DFT results

ZrTiNbN3 in Imm2 by MACE-MPA-0 (machine-learned potential) → formation energy -1.47 eV atom⁻¹
La<sub>4</sub>Sn<sub>3</sub> in I-43d by WC → formation energy -0.79 eV atom⁻¹
AuCu<sub>4</sub>Al<sub>5</sub> in Cm by PBEsol → formation energy -0.25 eV atom⁻¹
Sb<sub>2</sub>Se<sub>2</sub>Te in R3m, 2D slab, 1L by MACE-MPA-0+D3(BJ) (machine-learned potential) → formation energy -0.18 eV atom⁻¹
Ba<sub>2</sub>LaTaO<sub>6</sub> in C2/m by RPBE (remark: doubtful: it includes the strain energy of another functional's geometry) → formation energy -2.90 eV atom⁻¹
ordered Sr<sub>0.125</sub>Ca<sub>0.875</sub> in P-6m2 by PET-OMAD-S (machine-learned potential) → formation energy 0.01 eV atom⁻¹
TiMoN<sub>2</sub> in P-6m2 by r²SCAN → formation energy -1.20 eV atom⁻¹
Ba2Mg4Pb3Sb in P-4m2 by PET-OMat-S (machine-learned potential) → formation energy -0.42 eV atom⁻¹
beta-Si3N4 in P63/m by PET-OMat-S (machine-learned potential) → formation energy -1.16 eV atom⁻¹; vs experiment: formation enthalpy = -828 kJ/mol (powder, 298.15 K, fluorine combustion calorimetry)
HfFePb in P-62m by SevenNet-0 (machine-learned potential) → formation energy 0.14 eV atom⁻¹
Al6As4SbP in Cm by LDA (remark: doubtful: it includes the strain energy of another functional's geometry) → formation energy -0.43 eV atom⁻¹
CuSnO2 in P4mm, sheet, 1 layer by r²SCAN (remark: doubtful: it includes the strain energy of another functional's geometry) → formation energy -0.92 eV atom⁻¹
InGa<sub>5</sub>Al<sub>2</sub>P<sub>6</sub>Sb<sub>2</sub> in Pm by PBEsol → formation energy -0.27 eV atom⁻¹
γ′-AlNi<sub>3</sub> in Pm-3m by MACE-MPA-0 (machine-learned potential) → formation energy -0.43 eV atom⁻¹; vs experiment: formation enthalpy = -36.6 kcal/mol (L1_2)
CuIr<sub>3</sub> in Pm-3m by r²SCAN (remark: doubtful: it includes the strain energy of another functional's geometry) → formation energy 0.22 eV atom⁻¹
Zr<sub>2</sub>Ti<sub>2</sub>VN<sub>5</sub> in Imm2 by vdW-DF-cx (remark: doubtful: it includes the strain energy of another functional's geometry) → formation energy -1.75 eV atom⁻¹